Crystal	Space group	Case	Theory	Result	measured
ordered Cd0.5Zn0.5Se0.25S0.75	C2, #5	in the unit cell of Mg2Zn2SeS3	DFT-HSE06	calculated smallest valence-to-conduction band gap at the same k-point 2.534 eV	-
InAlS2	C2/c	on the lattice of InAlSe2	DFT-HSE06	calculated smallest valence-to-conduction band gap at the same k-point 2.133 eV	-
La2YAlO6	R-3	-	WC	calculated smallest valence-to-conduction band gap at the same k-point 4.274 eV	-
ilmenite-type NaNbO3	R-3	-	DD-r2SCANH	calculated smallest valence-to-conduction band gap at the same k-point 6.911 eV	NaNbO3 (Pbcm): smallest direct gap = 4.45 eV (295 K, spectroscopic ellipsometry)
H4PdSr	Immm, #71	under +4.5% shear between [001] and [100]	evGW0@PBEsol	calculated smallest valence-to-conduction band gap at the same k-point 3.239 eV	-
RbLaO2	R3m	on the lattice of CsLaO2	DFT-PBEsol	calculated smallest valence-to-conduction band gap at the same k-point 3.347 eV	-
Ca2LiPSe	P4/mmm, #123	-1.5% biaxial strain parallel to (001)	GW (G0W0@r2SCAN)	calculated smallest valence-to-conduction band gap at the same k-point 2.593 eV	-
BaCaMgTe3	Cmcm, #63	-	DD-PBE0	calculated smallest valence-to-conduction band gap at the same k-point 2.606 eV	-
Cd2Mg2SSe5Zn2	C2, #5	-	DFT-HSE06	calculated smallest valence-to-conduction band gap at the same k-point 2.378 eV	-
lithium niobite (LiNbO2)	-	-1% biaxial strain parallel to (10-10)	HISS	calculated smallest valence-to-conduction band gap at the same k-point 2.647 eV; strain energy Es 2.434 meV/atom; mean in-plane normal stress in the tension-positive convention -4.200 GPa	-
Ca2LiOSb	P4/mmm, #123	-	DFT-HSE06	calculated smallest valence-to-conduction band gap at the same k-point 0.968 eV	-
BeHg4Se2Te3	Imm2, #44	-	DFT-HSE06	calculated smallest valence-to-conduction band gap at the same k-point 0.188 eV	-